Q: What does r2SCAN give for Mg4YSc3Ir2 (space group Amm2, No. 38) (-1.5% biaxial strain in the (010) plane)?
A: The density of states within about 0.2 eV of the Fermi energy is 0.462 states/eV per atom, the E_strain is 1.834 meV atom⁻¹ and the mean in-plane stress σ_∥ (positive = tensile) is -1.078 GPa.

Task: estimate the r2SCAN result for strontium metavanadate (space group C2/m, No. 12) (remark: without LO-TO splitting).
Answer: highest Γ-point phonon frequency 930 1/cm

Q: What does HSE06 give for AgCu2Al (space group Pmm2, No. 25)?
A: The calculated band gap is 0.00 eV.

Task: estimate the PBEsol result for Mn4Al4SiGe3 (space group I4mm, No. 107).
Answer: formation energy per atom -0.26 eV per atom

Q: What does PBEsol give for zirconium monophosphide (space group Fm-3m, No. 225)?
A: The λ_e-ph is 0.648 and the electron mean free path λ (300 K) is 4.216 nm.

Task: estimate the LDA result for Cs2SrOsO6 (space group Fm-3m, No. 225).
Answer: calculated band gap 1.09 eV

Q: What does PBEsol give for Cr2Ni (space group Fmmm, No. 69) (on the lattice of Nb2Ni) (remark: without LO-TO splitting)?
A: The highest Γ-point phonon frequency is 136 1/cm.

Task: estimate the MACE-MPA-0 (machine-learned potential) result for Sr2N2Cl (space group C2/c, No. 15) (-2% biaxial strain in the (001) plane) (remark: without LO-TO splitting).
Answer: highest Γ-point phonon frequency 1279 1/cm

Q: What does PET-OMat-S (machine-learned potential) give for Cs2SnBrI3 (space group Immm, No. 71)?
A: The atomic volume is 51.8 Å^3/atom.

Q: What does PBEsol give for CdAu2Sn (space group Pm, No. 6) (remark: without LO-TO splitting)?
A: The highest Γ-point phonon frequency is 145 1/cm.

Task: estimate the PBEsol result for La6Zn4AlGa (space group I4/mmm, No. 139).
Answer: density of states within about 0.4 eV of the Fermi energy 0.886 states/eV per atom, shear modulus (VRH average) 26.40 GPa, VRH-averaged elastic modulus E 67.91 GPa, highest phonon frequency at q = 0 for the cell used in the calculation 216.1 1/cm, mixing energy relative to La3Zn2Ga and La3Zn2Al in the P4/mmm structure 2.037 meV atom⁻¹ and Poisson's ratio (Voigt–Reuss–Hill average) 0.286

Q: What does r²SCAN+rVV10 give for In2GaBAs4 (space group Pmm2)?
A: The atomic volume is 22.7 Å^3/atom.

Task: estimate the PBEsol result for ordered Mg0.5Zn0.5S (space group P-4m2, No. 115).
Answer: atomic volume 20.8 Å^3/atom

Task: estimate the MACE-MPA-0 (machine-learned potential) result for VTiSi (space group I4/mmm, No. 139) (remark: without LO-TO splitting).
Answer: highest Γ-point phonon frequency 372 1/cm

Q: What does r2SCAN give for RbHI2 (space group I4/mcm) (on the lattice of CsHI2) (remark: without LO-TO splitting)?
A: The highest Γ-point phonon frequency is 718 1/cm.

Q: What does HISS+SOC give for Cs5F4Cl (space group C2/m, No. 12)?
A: The calculated band gap is 7.18 eV.

Task: estimate the WC+U result for NiSnF6 (space group R-3) (at 2.5 GPa).
Answer: largest atomic spin magnetic moment 1.824 Bohr magnetons

Q: What does HSE06 give for Ca2BN2Cl (space group R-3m, No. 166)?
A: The calculated direct band gap is 4.441 eV.
When Ca2BN2Cl (Pnma) is measured, the band gap is 3.99 eV (powder, diffuse reflectance).

Task: estimate the mBEEF result for WPdNi4 (space group F-43m, No. 216).
Answer: atomic volume 11.5 Å^3/atom

Task: estimate the r²SCAN+D3(BJ)-ATM result for Mg3Al2O6 (space group R3m).
Answer: atomic volume 10.4 Å^3/atom

Q: What does HSE06 give for Sr2IrCd (space group Cm, No. 8)?
A: The compression modulus is 23 GPa.

Q: What does r²SCANh give for LiNa2CuO2 (space group I4/mmm)?
A: The calculated direct band gap is 3.237 eV.

Q: What does LDA give for IrCu3 (space group P-6m2) (remark: doubtful)?
A: The average v_F is 5.118 10⁵ m/s.

Task: estimate the HISS result for YZnSn2 (space group P4/nmm).
Answer: calculated band gap 0.00 eV